Simulation summary

Crystal, Symmetry, Case, measured, Functional, Remark, Mean atomic volume [Å^3/atom]
GaKSiS4, "I-4, #82", "ordered, space group I-4, 33% unlike pairs", -, PBEsol, -, 25.5
WCo2Si3, "P-4m2, #115", -, -, MACE-MPA-0 (machine-learned potential), -, 13.8
TiHfSr2O6, "P4/mmm, #123", external pressure of 2.5 GPa, -, LDA, -, 12.4
Ti4S5Te3, "P3m1, #156", -, -, rev-vdW-DF2, -, 22.0
CdCu2SiSe2Te2, "C2, #5", -2% uniaxial strain parallel to [001], -, PET-OMAD-S (machine-learned potential), -, 24.4
Cd3HgS4, R3m, +3% biaxial strain in the (11-20) plane, -, TM, -, 26.0
RuIr5Ta2Ge4, "I4/mmm, #139", under biaxial strain of +2.4% in the (001) plane, -, HSE06, -, 14.8
B19 PtV, -, +1.2% uniaxial strain parallel to [100], unstrained PtV (P4/mmm): volume 14.08 Å³/atom (diffraction), r²SCAN, -, 14.1
CdCu2SiSe4, "Ama2, #40", -, -, MACE-MPA-0 (machine-learned potential), -, 23.6
CuScOS, "R-3m, #166", -, -, SevenNet-0 (machine-learned potential), -, 13.9
Fe6PtCo, "P-6m2, #187", -, -, r²SCAN+rVV10, not the ground state, 12.4
body-centered cubic elemental tin, -, -, Sn (I41/amd): volume 27.05 Å³/atom (diffraction), PBEsol, -, 25.9
Sc4PdAu2Ga, R-3m, -, -, r²SCAN, -, 18.9
SrBaCl4, "P4/mmm, #123", -, -, HSE06, -, 30.9
AgPtCuAl5, P4mm, +1.5% uniaxial strain along [001], -, r²SCAN, -, 15.1
Cr4V3, "R-3, #148", +1% uniaxial strain parallel to [0001], -, MACE-MPA-0 (machine-learned potential), -, 12.4
ScRbI4O12, "C2, #5", -, -, r²SCAN, -, 16.9
Nb2WTaS8, "P3m1, #156", -, -, r²SCAN+D3(BJ), -, 19.1
GaIn7P5Sb3, "R3m, #160", -, -, PBEsol, -, 27.9
Al4CuNi2, "C2/m, #12", -, -, r²SCAN, -, 13.5
Sc3Ga2InN6, "Amm2, #38", -, -, r²SCAN, -, 12.9
Ga3CuLa, "I4mm, #107", +1% uniaxial strain parallel to [110], "unstrained Ga3CuLa (I4mm): volume 19.17 Å³/atom (293 K, diffraction)", WC, -, 18.9
Cu2NiTi, "F-43m, #216", -, -, MS1, -, 12.2
BaVS3 (barium vanadium trisulfide), "Pm-3m, #221", external pressure of 2 GPa, BaVS3 (P63/mmc) at ambient pressure: volume 21.97 Å³/atom (diffraction), PET-OMat-S (machine-learned potential), -, 21.0
Sn2S3Se, "Pm, #6", -, -, r²SCAN+D3(BJ), -, 23.8
Pt2Sn3Se10, "P-3m1, #164", under biaxial strain of -2% in the (0001) plane, -, r²SCAN+D3(BJ), -, 23.7
Al2In3P3As2, "R3m, #160", -, -, PBEsol, -, 24.3
AlScAgLiSe4, "Ama2, #40", -, -, r²SCAN, -, 25.5
Ni7LuO12, "Im-3, #204", -, -, CHGNet 0.3.0 (machine-learned potential), -, 9.6
A15 IrCr3, -, -, volume 12.85 Å³/atom (diffraction), mBEEF, -, 11.8
PdNi7Si8, Cm, -, -, r²SCAN, -, 12.3
WTa6, "C2/m, #12", under biaxial strain of +3% in the (010) plane, -, EAM (force field), -, 18.0